First-principles data

IrCu3 (No. 65) (under 12 GPa pressure) was studied in MS2, where its density of electronic states g(E) within roughly 0.2 eV on either side of the Fermi level equals 0.528 states/eV per atom and its mean carrier speed at the Fermi energy equals 5.209 10⁵ m/s.
Within SevenNet-0 (machine-learned potential), TeMoO6 (No. 123) is found to have an elastic stiffness constant C44 of 58.31 GPa.
Hf3Si3N8 (P-6) was studied in PBEsol, where its theoretical density equals 6.481 g/cm³, its mean NN distance equals 1.827 angstrom, its a equals 8.303 angstrom, its c-axis lattice parameter equals 3.141 angstrom and its mean bond length between the Hf site and its 4 nearest neighbours equals 2.015 angstrom.
Experiment gives TiSi2 (Fddd) a = 4.8, b = 8.27, c = 8.55 Å (quoted from Rosenkranz and Frommeyer, on the paper's own axes). Experiment gives unstrained TiSi2 (C54, Fddd) a density of 4.04 g/cm³. C54 TiSi2 (No. 70) (biaxial ε_∥ = +2%, (001) plane) was studied in PBEsol, where its a equals 4.853 angstrom, its cell parameter along the b axis equals 8.341 angstrom, its c-axis lattice parameter equals 8.455 angstrom, its theoretical density equals 4.038 g/cm³, its mean NN distance equals 2.530 angstrom and its distance from titanium to the closest atom in its first coordination shell equals 2.539 angstrom.
Within GW (G0W0@LDA), wurtzite SiGe (P63mc) (+2.4% biaxial strain in the (11-20) plane) (remark: doubtful: the step to a band edge, which was taken from another method's bands, may not hold here) is found to have a computed E_g (direct) of 0.653 eV.
When Si3N4 (P31c) is measured, the optical gap is 5.6 eV (powder, diffuse reflectance edge). alpha-Si3N4 was studied in PBE0@PBE, where its computed energy gap equals 6.8 eV.
Within PBEsol, Pt2GeSi (No. 26) (at the lattice parameters of Ni2GeSi) is found to have a density of electronic states g(E) within roughly 0.2 eV on either side of the Fermi level of 0.188 states/eV per atom.
NaCl-type LaSe was studied in MACE-MPA-0 (machine-learned potential), where its VRH shear modulus G equals 32.48 GPa, its modulus of elasticity (Hill average) equals 83.93 GPa, its elastic stiffness constant C11 equals 162.3 GPa, its elastic stiffness constant C12 equals 19.69 GPa, its elastic stiffness constant C44 equals 17.99 GPa and its Voigt-Reuss-Hill Poisson ratio ν_VRH equals 0.292.